Li2CdGeS4 (Pmn21) was studied in DFT-PBEsol, where its V/N equals 21.1 Å3/atom. Measurements on Li2CdGeS4 (Pmn21) find a volume of 21.10 Å³/atom (296 K, diffraction).

Within PBE+D3(BJ), VMoS4 (P-6m2) is found to have a mass per unit volume of 4.514 g/cm³, a mean NN distance of 2.372 angstrom, an a of 3.146 angstrom, a unit-cell edge length c of 11.80 angstrom and a mean distance between the vanadium site and the 6 closest atoms of 2.346 angstrom.

MnCo3 (P4/mmm) was studied in DFT-PBEsol, where its free-carrier plasma energy in the c direction equals 4.027 eV, its direction-averaged ρλ equals 8.466 10⁻¹⁶ Ω m², its ab-plane ρ × λ equals 7.124 10⁻¹⁶ Ω m² and its ρλ along the c-axis equals 13.59 10⁻¹⁶ Ω m².

Within PET-MAD-S 1.6+D3(BJ) (machine-learned potential), O8TiZr3 (I4/mmm) (at 6 GPa) is found to have a V/N of 10.2 Å3/atom.

Within DFT-PBEsol, Rb2MnF4 (I4/mmm) is found to have an a of 4.213 angstrom, a unit-cell edge length c of 13.73 angstrom, a mass per unit volume of 4.114 g/cm³, a mean NN distance of 2.290 angstrom, a distance from manganese to the closest atom in its first coordination shell of 2.094 angstrom and a longest Mn–X distance (X = first-shell neighbor) of 2.106 angstrom. In the lab, it shows a = 4.25, c = 13.92 Å (tetragonal, X-ray powder diffraction) and a density of 3.987 g/cm³ (K2NiF4 type, X-ray density).

AlAs6Ga4In (P3m1) (-0.5% axial strain in the [0001] direction) was studied in DFT-PBEsol, where its mean ε_trans equals 0.092 %.

Within DFT-PBE, Al5Mo3 (P4/mmm) (+3% shear, axes [110] and [001]) is found to have a density of states within about 0.2 eV of the Fermi energy of 0.705 states/eV per atom, an energy relative to the unstrained structure of 3.427 meV atom⁻¹ and a shearing stress of 2.375 GPa.

Within rSCAN, CoFeGeSi (P21) is found to have a V/N of 11.5 Å3/atom.

Within DFT (r2SCAN), LiPd (P-6m2) is found to have a V/N of 13.9 Å3/atom. In the lab, it shows a volume of 13.70 Å³/atom (diffraction).

hcp Cd was studied in r2SCAN+D3(BJ), where its bulk modulus B_0 equals 55 GPa. Experimentally, Cd (P63/mmc) has a bulk modulus of 49.03 GPa (298 K).

Co4HfNbSi4 (Cmmm) (+2.4% biaxial strain in the (010) plane) was studied in DFT-PBE, where its V/N equals 13.6 Å3/atom.

MgO3Sn (R3c) (-3% axial strain in the [0001] direction) was studied in rigid-ion Morse (force field), where its V/N equals 11.1 Å3/atom.

Ge6Mn3V3Y (P6mm) was studied in DFT (r2SCAN), where its calculated bandgap energy equals 0.00 eV.

A two-dimensional (2D) nanosheet of MoS2 (uniaxial Δa/a_0 = +3%, with a the shortest lattice vector) was studied in non-SCC DFTB+LJ (tight binding), where its lowest zone-centre optic mode frequency (negative when imaginary) equals 476.4 1/cm.

C40 Si2Ta (P6422) (+3% strain along [1-100], no Poisson relaxation) was studied in DFT (r2SCAN), where its mean NN distance equals 2.576 angstrom, its distance from tantalum to the closest atom in its first coordination shell equals 2.609 angstrom and its longest Ta–X distance (X = first-shell neighbor) equals 2.924 angstrom.

Within LAK, CoMnO6Sr2 (P4/mmm) is found to have a density of states within about 0.2 eV of the Fermi energy of 0.367 states/eV per atom, a spin polarisation near the Fermi level of -57.57 % and a largest single-site spin moment (m_max) of 2.766 μB.

ClMg2Sb (P3m1) was studied in PET-OMat-S (machine-learned potential) (remark: without LO-TO splitting), where its top zone-centre optical mode equals 311 1/cm.

Al3Fe (Pm-3m) (-3.6% biaxial strain parallel to (110)) was studied in DFT-PBEsol (remark: doubtful), where its density of states within about 0.2 eV of the Fermi energy equals 0.757 states/eV per atom and its mean Fermi speed equals 3.490 10⁵ m/s.

Within HSE06@PBE, a two-dimensional (2D) nanosheet of HfO2 (in the PtO2 lattice) is found to have a calculated direct band gap of 6.957 eV.

LaLiMo2O8 (I-4) was studied in SevenNet-0 (machine-learned potential), where its lowest zone-centre optic mode frequency (negative when imaginary) equals -182.1 1/cm.

O6Pb2TiZr (Amm2) (+2% strain along [100], no Poisson relaxation) was studied in SevenNet-l3i5 (machine-learned potential), where its energy relative to the unstrained structure equals 3.356 meV atom⁻¹ and its axial stress under uniaxial loading (tensile positive) equals 3.652 GPa.

Within DFT-PBE, HfSi (Cmcm) is found to have a V/N of 20.1 Å3/atom. Experiment gives HfSi (Pnma) a volume of 16.97 Å³/atom (diffraction).

Within DFT-PBE, CeMg2Si2-type As2BaPd2 is found to have a lowest zone-centre optic mode frequency (negative when imaginary) of 74.18 1/cm.

AsGa2InP2 (I-4m2) was studied in DFT-PBEsol, where its ΔE_f equals -0.29 eV per atom.

Mo4NbTi (P2/m) (at 3 GPa) was studied in DFT-PBE, where its calculated bandgap energy equals 0.00 eV.

Within TPSS, HfNbO8Ti2 (Cmmm) (remark: doubtful: it includes the strain energy of another functional's geometry) is found to have a ΔE_f of -2.98 eV per atom.

Within PET-OMat-S (machine-learned potential), AgCo2Cu (P2/m) (+2.25% biaxial strain parallel to (001)) is found to have an energy relative to the unstrained structure of 12.20 meV atom⁻¹ and an average in-plane stress (tensile positive) of 6.303 GPa.

Within HSE06@PBE, a two-dimensional (2D) nanosheet of Cl3Y (ε_biax = +1.5% in plane) is found to have a calculated direct band gap of 6.828 eV.

AlO4P (I-4) was studied in DFT (r2SCAN) (remark: doubtful), where its mean NN distance equals 1.559 angstrom.

Within DFT-PBEsol, Heusler CuNi2Sn is found to have a V/N of 12.8 Å3/atom. In experiments on it, the volume is 13.05 Å³/atom (diffraction).

LiNaSe6Ta2 (Cmmm) was studied in DFT-PBEsol, where its V/N equals 22.8 Å3/atom.

LuNaO8Pd6 (Pm-3) was studied in DFT-PBEsol, where its a equals 5.704 angstrom, its mass per unit volume equals 8.629 g/cm³ and its mean NN distance equals 2.077 angstrom.